Within PBE, intermetallic FeCoPd (space group Imm2, orthorhombic) is found to have a density of states within about 0.2 eV of the Fermi energy of 1.060 states/eV per atom, a Fermi velocity averaged over the Fermi surface of 2.584 10⁵ m/s, a spin polarization P close to the Fermi level of -73.46 % and a largest local spin magnetic moment μ_spin of 2.754 μ_B.
the magnesium cadmium oxide Mg2CdO3 (space group Immm, orthorhombic) was studied in PBEsol, where its atomic volume equals 11 Å^3/atom.
the tantalum niobium carbide Ta2Nb3C5 (space group P-6m2, hexagonal) was studied in PBE, where its density of states within about 0.2 eV of the Fermi energy equals 0.793 states/eV per atom.
Within PBEsol, rhombohedral trinickel diselenide (space group R32, rhombohedral) is found to have a theoretical band gap of 0.0 eV.
As measured, unstrained Si3N4 (P31c) has a volume of 10.49 Å³/atom (diffraction). Within PBEsol, α-Si3N4 (space group P31c) (+3% biaxial strain in the (0001) plane) is found to have an atomic volume of 11 Å^3/atom.
MoSi2-type FeAl2 (space group I4/mmm, tetragonal) was studied in MACE-MPA-0 (machine-learned potential), where its isotropic shear modulus μ (Hill approximation) equals 97.21 GPa, its polycrystalline Young's modulus (Hill) equals 237.0 GPa, its stiffness matrix element C11 equals 218.6 GPa, its stiffness matrix element C12 equals 114.8 GPa, its stiffness matrix element C13 equals 98.05 GPa and its stiffness matrix element C33 equals 208.4 GPa.
O4 Si1 Sn1 (space group P-6m2, hexagonal) was studied in PBEsol (remark: doubtful: it includes the strain energy of another functional's geometry), where its enthalpy of formation equals -2.0 eV per atom.
Within r2SCAN+rVV10, intermetallic Rh2CdSn (space group Fm-3m, cubic) (at 7.5 GPa) is found to have a density of states within about 0.2 eV of the Fermi energy of 0.547 states/eV per atom and a Fermi velocity averaged over the Fermi surface of 4.114 10⁵ m/s.
Within PET-OMat-S (machine-learned potential), HfMn6Ga6 (space group P6/mmm) is found to have an enthalpy of formation of -0.2 eV per atom.
Experiment gives CdTe (P63mc) a band gap of 1.47 eV (film, UV-Vis absorption). wurtzite CdTe (space group P63mc) was studied in PBEsol, where its theoretical band gap equals 0.7 eV.
As measured, unstrained Ta2O5 (phase not stated) has a density of 8.02 g/cm³. tantalum pentoxide (Ta2O5) (space group Pmmn, orthorhombic) (-0.75% biaxial strain in the (100) plane) was studied in PBE, where its lattice parameter along the a axis equals 3.893 Å, its lattice parameter b equals 13.03 Å, its unit-cell parameter c equals 3.876 Å, its crystallographic density D_x equals 7.466 g/cc, its average nearest-neighbor distance equals 1.943 Å and its shortest O–neighbor distance in the first coordination shell equals 1.908 Å.
Within PBEsol, Se8 Si1 Ti3 (space group C2/m, monoclinic) is found to have a density of states within about 0.4 eV of the Fermi energy of 0.360 states/eV per atom.
intermetallic Zr3Ag (space group Pm-3m, cubic) (-0.5% biaxial strain in the (001) plane) was studied in AM05 (remark: without LO-TO splitting), where its highest Γ-point phonon frequency equals 203 1/cm.
Experiment gives YF3 (Pnma) a volume of 11.95 Å³/atom (diffraction). yttrium fluoride (YF3) (space group Pnma, orthorhombic) was studied in PBE, where its atomic volume equals 13 Å^3/atom.
Within PBEsol, wurtzite GaN (space group P63mc) (-1% uniaxial strain along [0001]) is found to have an energy difference ΔE with respect to the unstrained lattice of 1.271 meV atom⁻¹ and a longitudinal stress in uniaxial tension (+) or compression (−) of -3.487 GPa.
Within MACE-MPA-0 (machine-learned potential), intermetallic MoFe2Al (space group Fm-3m, cubic) (remark: not the ground state) is found to have an enthalpy of formation of -0.2 eV per atom.
intermetallic Ag3Cu3Sn2 (space group Pmm2, orthorhombic) (-0.5% biaxial strain in the (001) plane) was studied in PBE, where its density of states within about 0.2 eV of the Fermi energy equals 0.269 states/eV per atom.
Within PBE, Al2InGaO6 (space group R3) is found to have an enthalpy of formation of -2.3 eV per atom.
Within SevenNet-0 (machine-learned potential), C1 Hf1 N3 Zr3 (space group P3m1, trigonal) (+0.75% shear strain between [1-100] and [0001]) is found to have an energy difference ΔE with respect to the unstrained lattice of 0.198 meV atom⁻¹ and a shear stress component of 0.681 GPa.
Within PBEsol, the silver tantalum niobium oxide Ag2TaNbO6 (space group R3, rhombohedral) (+3.6% biaxial strain in the (0001) plane, other dimensions held) is found to have an energy difference ΔE with respect to the unstrained lattice of 30.71 meV atom⁻¹ and an average in-plane stress (tensile positive) of 10.47 GPa.
Measurements on MgZn3O4 (alloy, P63mc) find a band gap of 3.83 eV (film, optical absorption). the magnesium zinc oxide MgZn3O4 (space group Pmm2, orthorhombic) (-3% biaxial strain in the (001) plane, other dimensions held) was studied in HSE06@PBE, where its theoretical band gap equals 3.2 eV.
the lithium copper cobalt oxide Li4CuCoO4 (space group P2/m, monoclinic) (-0.5% biaxial strain in the (001) plane) was studied in MACE-MPA-0 (machine-learned potential), where its atomic volume equals 10 Å^3/atom.
Within PBE, Al1 Ga3 N3 P1 (space group P3m1, trigonal) (+1.5% biaxial strain in the (0001) plane) is found to have a strain along the (0001) plane normal of -0.721 %.
Hf1 S1 Se3 Ta1 (space group P3m1, trigonal) was studied in r²SCAN (remark: doubtful: it includes the strain energy of another functional's geometry), where its enthalpy of formation equals -1.2 eV per atom.
As1 Ca2 Hg2 Sb1 (space group P4mm, tetragonal) was studied in PBEsol, where its enthalpy of formation equals -0.6 eV per atom.
Within PBE, the strontium hafnium iron oxide Sr2HfFeO6 (space group Fm-3m, cubic) (spins ferromagnetic) is found to have an atomic volume of 12 Å^3/atom.
Experimentally, PbSnO3 (Fd-3m) at ambient pressure has a band gap of 2.8 eV (powder, UV-vis diffuse reflectance). Within PBEsol, cubic perovskite lead metastannate (at 3 GPa) is found to have a theoretical band gap of 1.6 eV.
the palladium mercury magnesium oxide Pd2HgMgO4 (space group C2/m, monoclinic) was studied in MACE-MPA-0 (machine-learned potential), where its isotropic shear modulus μ (Hill approximation) equals 17.36 GPa and its polycrystalline Young's modulus (Hill) equals 49.02 GPa.
CuPt-ordered In2PAs (-2% biaxial strain in the (0001) plane) was studied in PBE, where its atomic volume equals 27 Å^3/atom.
Within PBEsol, intermetallic ScNaInHg (space group P4/nmm, tetragonal) is found to have an enthalpy of formation of -0.3 eV per atom.
Within PET-MAD-S 1.6 (machine-learned potential), intermetallic NbTiIr4 (space group F-43m, cubic) is found to have a lowest optical-branch frequency at the BZ center (negative for an imaginary mode) of -116.0 1/cm.
Experimentally, Mn3Si (Fm-3m) has a density of 6.71 g/cm³ (low temperature form, pycnometry) and a = 5.72 Å (cubic AlFe3-type, powder, 300 K, X-ray diffraction). D03 trimanganese silicide was studied in PBEsol (remark: doubtful), where its crystallographic density D_x equals 7.360 g/cc, its average nearest-neighbor distance equals 2.418 Å, its lattice parameter along the a axis equals 5.584 Å and its ⟨d_NN⟩ (Si site, 12-fold coordination) equals 2.542 Å.